Calculated properties

| crystal | symmetry | system | functional | remark | result | experimental value |
|---|---|---|---|---|---|---|
| GeSiP2 | P3m1 | - | PET-OMat-S+D3(BJ) (machine-learned potential) | - | frequency of the lowest Γ-point optical mode (negative values denote imaginary frequencies) 73.54 cm-1 | - |
| ZrVSe4 | Pc | - | DFT-PBEsol | - | DOS within ~0.4 eV of E_F 0.374 states/eV per atom; spin polarisation of the electronic states near the Fermi level 71.33 %; highest spin magnetic moment among all atomic sites 1.252 μ_B | - |
| AlBP2 | P-6m2 | - | vdW-DF-C09 | - | V/N 19.9 Å^3/atom | - |
| Ni3CdGe4O8 | Pm | - | DFT (r2SCAN) | not the ground state | net magnetic moment μ 0.38 μB per atom | - |
| hcp Cd | P63/mmc | at 4 GPa | WC | - | DOS within ~0.2 eV of E_F 0.196 states/eV per atom; mean Fermi velocity ⟨v_F⟩ 14.71 10⁵ m/s; intraband plasma frequency ω_p (isotropic average) 8.223 eV; basal-plane Drude plasma energy ħω_p 7.724 eV; intraband plasma frequency ω_p (E ∥ c) 9.140 eV; direction-averaged resistivity scaling figure of merit (ρ_0λ) 11.64 10⁻¹⁶ Ω m² | - |
| gallium niobate | P21/c | - | DFT-PBEsol | doubtful | m_e* 1.21 m_0 | - |
| V4GeSi7 | C2 | - | PET-OMat-S (machine-learned potential) | - | frequency of the lowest Γ-point optical mode (negative values denote imaginary frequencies) 132.6 cm-1 | - |
| MoReS2Te2 | P3m1 | - | DFT (r2SCAN) | - | DOS within ~0.2 eV of E_F 0.412 states/eV per atom | - |
| potassium tantalate | R3m | - | DFT-PBE | - | theoretical energy gap 2.32 eV | KTaO3 (Pm-3m): band gap 3.5 eV (n-type) |
| Rb3Na2Br5 | I4/mmm | biaxially strained by +4.5% in the (001) plane | DFT-PBE | - | strain energy E_s 12.42 meV/atom; direction-averaged in-plane stress σ_ip (positive for tension) 1.023 GPa | - |
| In2GaN3 | Imm2 | - | SevenNet-0 (machine-learned potential) | without LO-TO splitting | top zone-centre optical mode 558 cm-1 | - |
| BeMg2S2Se | P3m1 | - | DFT-PBE | - | D_calc 2.612 g/cm³; mean nearest-neighbour distance 2.312 Å; unit-cell parameter a 3.889 Å; unit-cell parameter c 9.742 Å; average distance from the Mg site to its 4 nearest neighbors 2.476 Å | - |
| NbSeTe | P-6m2 | ordering with P-6m2 symmetry, 5% of pairs unlike | PBE+D3(BJ) | - | relative energy vs. the P-6m2 ordering with 30% heteroatomic pairs 2.517 meV/atom | - |
| InSbSeTe2 | - | 2D sheet | rSCAN | doubtful | E_vac − E_CBM 4.43 eV | - |
| SrPbTi2O6 | P4/mmm | +0.75% biaxial strain in the (001) plane | DFT-PBE | - | strain energy E_s 1.230 meV/atom; direction-averaged in-plane stress σ_ip (positive for tension) 2.355 GPa | - |
| cubic perovskite YAlO3 | Pm-3m | at 2.5 GPa | MACE-MPA-0 (machine-learned potential) | - | V/N 10.1 Å^3/atom | YAlO3 (P63/mmc) at ambient pressure: volume 12.34 Å³/atom (diffraction) |